Simulation summary

Crystal  Space group  System  Theory  Remark  Electron affinity [eV]  expt.
B1 PbSe (0 0 1)  -  15.3 Å thick film  DFT (r2SCAN)  -  3.61  PbSe (Fm-3m): electron affinity 4.2 eV
rhombohedral LaAlO3 (11-20)  R-3c  5.4 Å thick film  DFT-PBEsol  -  2.19  -
rutile TiO2 (1 1 0)  P42/mnm  12.9 Å thick film  DFT (LDA)  -  5.69  TiO2 (rutile, P42/mnm): electron affinity 4 eV
rhombohedral In2NP (11-20)  R3m  7.6 Å thick film  DFT (LDA)  -  4.70  -
CdI2-type SnSe2  -  two-dimensional crystal, 2-layer  PBE+D3(BJ)  -  5.27  SnSe2 (P-3m1): electron affinity 5.18 eV (n-type)
rock-salt NaBr  Fm-3m  (110) surface, 8.5 Å film  SCAN  -  2.00  NaBr (Fm-3m): electron affinity 0.4 eV (experimental parameter quoted from the review by Poole et al.)
orthorhombic Ge2N2O (0 1 0)  Cmc21  5.8 Å thick film  DFT-PBEsol  -  4.92  -
Bi2InSbTe6  -  two-dimensional crystal  PBE+D3  doubtful  4.85  -